## monoclinic NaO3 (sodium ozonide) (P2_1), uniaxially strained by +1% along [001]
r2SCAN results
cell volume per atom: 13.0 Å³ per atom
measured: unstrained NaO3 (Imm2): volume = 13.33 Å³/atom (diffraction)

## hexagonal KBC (P-6m2)
r2SCAN results
cell volume per atom: 11.5 Å³ per atom

## rhombohedral ordered In0.2Sc0.2Al0.6N (R3m)
PET-MAD-S 1.6 (machine-learned potential) results
cell volume per atom: 12.2 Å³ per atom

## tetragonal MgLi2SiSe4 (I-42m)
PET-OMAD-S (machine-learned potential) results
cell volume per atom: 23.0 Å³ per atom

## monoclinic Mg2C3 (magnesium sesquicarbide) (C2/m), -1.5% (100) biaxial strain
PBEsol results
cell volume per atom: 10.6 Å³ per atom

## trigonal AgAlSe2 (silver aluminium selenide) (P3m1)
HSE06 results
cell volume per atom: 21.4 Å³ per atom
measured: AgAlSe2 (I-42d): volume = 23.83 Å³/atom (diffraction)

## monoclinic Zr4CuPd3Al4 (P2/m)
r2SCAN results
cell volume per atom: 16.9 Å³ per atom

## CdHgSTe (Pmm2), +1.6% biaxial strain in the (001) plane
Stillinger-Weber (force field) results
cell volume per atom: 29.5 Å³ per atom

## hexagonal NaGeSb (P6_3mc), +2% (0001) biaxial strain
HSEsol+SOC results
cell volume per atom: 27.9 Å³ per atom

## trigonal CaZn2S2Te (P3m1)
r2SCAN results
cell volume per atom: 26.3 Å³ per atom

## tetragonal Ti2Ta2Ru (I4/mmm)
mBEEF results
cell volume per atom: 15.9 Å³ per atom

## orthorhombic AgTaWMo (Pmmm)
PET-MAD-S 1.6 (machine-learned potential) results
cell volume per atom: 16.4 Å³ per atom

## Ga2SiSe (I-42d), +0.5% biaxial strain in the (100) plane
SevenNet-l3i5 (machine-learned potential) results
cell volume per atom: 24.8 Å³ per atom

## tetragonal VMo3Cu4Al4 (I4mm), external pressure of 4 GPa
MACE-MPA-0 (machine-learned potential) results
cell volume per atom: 13.7 Å³ per atom

## T2-MgAl2C2
r2SCAN+D4 results
cell volume per atom: 11.3 Å³ per atom
measured: volume = 11.49 Å³/atom (298 K, diffraction)

## monoclinic ordered KAl0.5In0.5O2 (P2/m)
r2SCAN results
cell volume per atom: 12.9 Å³ per atom

## cubic InB3N4 (P-43m)
GFN1-xTB (tight binding) results
cell volume per atom: 8.2 Å³ per atom

## trigonal Zr5WC3 (P3m1)
r2SCAN results
cell volume per atom: 16.4 Å³ per atom

## monoclinic ordered ScP0.25As0.25Sb0.5 (P2/m)
r2SCAN results
cell volume per atom: 22.4 Å³ per atom

## Co4Pt (Immm)
r2SCAN results
cell volume per atom: 11.9 Å³ per atom

## rhombohedral SrHfO3 (strontium hafnate) (R-3)
HSE06 results
cell volume per atom: 14.8 Å³ per atom

## NiAs-type AlP (P63/mmc)
r2SCAN results
cell volume per atom: 16.0 Å³ per atom

## monoclinic YSi2 (yttrium disilicide) (C2/m)
PBEsol results
cell volume per atom: 20.9 Å³ per atom
measured: YSi2 (P6/mmm): volume = 17.53 Å³/atom (diffraction)

## L12 YPd3
TM results
cell volume per atom: 17.0 Å³ per atom
measured: volume = 16.89 Å³/atom (diffraction)

## zinc gallate spinel, external pressure of 6 GPa
PET-MAD-S 1.6 (machine-learned potential) results
cell volume per atom: 10.0 Å³ per atom

## rhombohedral Ga7P3Bi2Sb2 (R3m)
PET-OMat-S (machine-learned potential) results
cell volume per atom: 26.9 Å³ per atom

## orthorhombic V2Ru5Ir (Amm2)
PET-MAD-S 1.6 (machine-learned potential) results
cell volume per atom: 13.5 Å³ per atom

## orthorhombic Pb3SnS4 (Amm2)
MACE-MPA-0 (machine-learned potential) results
cell volume per atom: 27.0 Å³ per atom

## tetragonal Al3Zr (zirconium trialuminide) (P4/mmm)
PET-OMat-S (machine-learned potential) results
cell volume per atom: 18.1 Å³ per atom
measured: Al3Zr (I4/mmm): volume = 17.26 Å³/atom (diffraction)

## orthorhombic Li2GeTe3 (Imm2)
PET-OMAD-S (machine-learned potential) results
cell volume per atom: 29.4 Å³ per atom

## HfSn3O8 (P-4m2), -0.5% uniaxial strain along [001]
r2SCAN results
cell volume per atom: 13.7 Å³ per atom

## rhombohedral In2Ga5P3As4 (R3m)
LC-ωPBE results
cell volume per atom: 22.1 Å³ per atom